{"formula": "cubic K2SiF6", "case": "-1.5% [111] uniaxial strain", "xc": "PBEsol", "remark": "without LO-TO splitting", "top zone-centre optical mode [cm^-1]": 718, "lab value": "unstrained K2SiF6 (cubic, Fm-3m): highest zone-centre phonon = 722 cm⁻¹ (powder, infrared and INS)"}
{"formula": "ScGaO3", "sg": "Cm", "xc": "HSEsol", "calculated minimum direct band gap [eV]": 4.467}
{"formula": "Pt3S2Se4", "sg": "Cm", "case": "+2% [001] uniaxial strain", "xc": "LDA", "calculated VBM–CBM gap [eV]": 0.0}
{"formula": "rhombohedral Sb", "xc": "PBE", "atomic volume [Å³/atom]": 32, "lab value": "volume = 30.21 Å³/atom (299 K, diffraction)"}
{"formula": "ordered PtGe0.25Si0.75", "sg": "Pm", "case": "-1.2% [100] uniaxial strain", "xc": "PBEsol", "longest Ge bond length in the first coordination shell [Å]": 2.900, "⟨ε_⊥⟩ [%]": 0.406}
{"formula": "Ti3Mo3C2N4", "sg": "P-3m1", "case": "[11-20]–[1-100] shear strain: +1.2%", "xc": "PET-OMat-S (machine-learned potential)", "strain energy [meV atom⁻¹]": 0.662, "shear stress τ [GPa]": 1.756}
{"formula": "In2TeS", "sg": "R-3m", "xc": "RPBE", "remark": "doubtful: it includes the strain energy of another functional's geometry", "E_f [eV/atom]": -0.2}
{"formula": "MnTe", "sg": "P6_3/mmc", "case": "under an applied pressure of 3 GPa", "xc": "PET-OMat-S (machine-learned potential)", "enthalpy difference with respect to the zincblende (ZB) structure [meV atom⁻¹]": -210.0}
{"formula": "NaCuO", "sg": "I4/mmm", "xc": "LDA", "atomic volume [Å³/atom]": 14, "lab value": "volume = 15.27 Å³/atom (diffraction)"}
{"formula": "InNaO", "sg": "P4/mmm", "case": "biaxially strained by -1% in the (001) plane", "xc": "PET-OMAD-S (machine-learned potential)", "atomic volume [Å³/atom]": 16}
{"formula": "ordered Mg0.5Zn0.5O", "sg": "P3m1", "xc": "MACE-MPA-0 (machine-learned potential)", "atomic volume [Å³/atom]": 12}
{"formula": "anatase HfO2", "xc": "PBE0", "calculated VBM–CBM gap [eV]": 6.9, "lab value": "HfO2 (phase not stated): band gap = 5.68 eV"}
{"formula": "CsCl-type NiTi", "xc": "PET-OMAD-S (machine-learned potential)", "B_0 [GPa]": 161, "lab value": "bulk modulus = 140 GPa (B2)"}
{"formula": "SnSiGeO6", "sg": "P1", "case": "+2.4% biaxial strain in the (010) plane, other dimensions held", "xc": "PBEsol", "mean nearest-neighbour distance [Å]": 1.708, "minimum first-shell distance around Sn [Å]": 1.945, "longest Sn bond length in the first coordination shell [Å]": 1.952}
{"formula": "AuTe2I", "sg": "Pmma", "case": "+1% [001] uniaxial strain", "xc": "r²SCAN", "unit cell dimension a [Å]": 12.90, "b [Å]": 4.088, "unit-cell parameter c [Å]": 4.854, "crystallographic density D_x [g cm⁻³]": 7.510, "mean nearest-neighbour distance [Å]": 2.889, "minimum first-shell distance around Au [Å]": 2.714, "lab value": "AuTe2I (Pmma): a = 12.579, b = 4.056, c = 4.741 Å (diffraction, on the paper's own axes)"}
{"formula": "LiBaBi", "sg": "P-62m", "xc": "PBE+D3", "remark": "without LO-TO splitting", "top zone-centre optical mode [cm^-1]": 252}
{"formula": "PbMgSeTe", "sg": "R3m", "xc": "r²SCAN", "hole effective mass m_h* harmonically averaged over directions [m_e]": 0.297}
{"formula": "B1 BaS", "xc": "PBE", "atomic volume [Å³/atom]": 33, "lab value": "volume = 32.58 Å³/atom (diffraction)"}
{"formula": "cubic SrF2", "sg": "Fm-3m", "case": "+2.4% biaxial strain in the (110) plane, other dimensions held", "xc": "PBEsol", "remark": "doubtful", "strain energy [meV atom⁻¹]": 7.776}
{"formula": "Sn2Si3O10", "sg": "C2", "xc": "rigid-ion Morse (force field)", "B_0 [GPa]": 50}
{"formula": "ThCo2Ge2", "sg": "P4/nmm", "case": "antiferromagnetic order between adjacent (100) planes", "xc": "PBEsol", "crystallographic density D_x [g cm⁻³]": 10.31, "mean nearest-neighbour distance [Å]": 2.512}
{"formula": "Ti3Hf2C2N3", "sg": "R3m", "case": "biaxially strained by +2.4% in the (0001) plane", "xc": "PBE", "unit cell dimension a [Å]": 3.209, "unit-cell parameter c [Å]": 37.55, "crystallographic density D_x [g cm⁻³]": 8.431, "mean nearest-neighbour distance [Å]": 2.217, "minimum first-shell distance around Ti [Å]": 2.174, "longest Ti bond length in the first coordination shell [Å]": 2.229}
{"formula": "rock-salt ZnO", "sg": "Fm-3m", "xc": "PBE", "remark": "doubtful", "Young's modulus E in the Hill approximation [GPa]": 164.6, "elastic stiffness constant C11 [GPa]": 219.8, "elastic stiffness constant C12 [GPa]": 138.4, "Poisson's ratio (Hill)": 0.334, "polycrystalline longitudinal sound velocity [km/s]": 6.118, "elastic Debye temperature θ_D [K]": 470.1, "lab value": "ZnO (P63mc): Young's modulus = 127 GPa, longitudinal speed of sound = 6350 m/s, Debye temperature = 416 K; ZnO (hexagonal, P63mc): Poisson's ratio = 0.358 (polycrystal, 293 K)"}
{"formula": "BiNbO4", "sg": "Cmmm", "case": "under an applied pressure of 16 GPa", "xc": "MACE-MPA-0+D3(BJ) (machine-learned potential)", "atomic volume [Å³/atom]": 13, "lab value": "BiNbO4 (P-1) at ambient pressure: volume = 13.55 Å³/atom (diffraction)"}
{"formula": "MnBi", "sg": "P6_3/mmc", "case": "biaxially strained by -0.75% in the (11-20) plane", "xc": "LDA", "total magnetic moment per atom [Bohr magnetons per atom]": 1.5, "lab value": "MnBi (P63/mmc): net moment = 2.05 μB/atom (at 5 K, by magnetometry, on a single crystal)"}
{"formula": "Ta2Nb3MoC6", "sg": "P3m1", "case": "biaxially strained by -2% in the (11-20) plane", "xc": "PBEsol", "D(E) averaged from about 0.4 eV below to about 0.4 eV above E_F [states/eV per atom]": 0.363, "strain energy [meV atom⁻¹]": 19.88, "⟨σ_∥⟩ (tension positive) [GPa]": -15.02}
{"formula": "sulvanite-type Cu3TaS4", "xc": "rSCAN", "hole effective mass m_h* harmonically averaged over directions [m_e]": 0.816}
{"formula": "In4Ga4SSe7", "sg": "P3m1", "case": "biaxially strained by +0.75% in the (0001) plane", "xc": "HSE06@PBE", "calculated VBM–CBM gap [eV]": 1.0}
{"formula": "Hf2CoPtSi4", "sg": "Pm", "xc": "MACE-MPA-0 (machine-learned potential)", "remark": "doubtful: it relaxed to a cell whose proportions differ from the given one's by over 8%", "E_f [eV/atom]": -0.5}
{"formula": "TaMoSb2Cl2", "sg": "P-6m2", "xc": "r2SCAN+rVV10", "remark": "doubtful: it includes the strain energy of another functional's geometry", "E_f [eV/atom]": -0.4}
{"formula": "rock-salt SnS", "sg": "Fm-3m", "xc": "LDA", "E_f [eV/atom]": -0.5, "lab value": "SnS (Pnma): formation enthalpy = -0.518 eV/atom (298 K)"}
{"formula": "RhAl5", "sg": "R-3c", "xc": "MACE-MPA-0 (machine-learned potential)", "atomic volume [Å³/atom]": 15}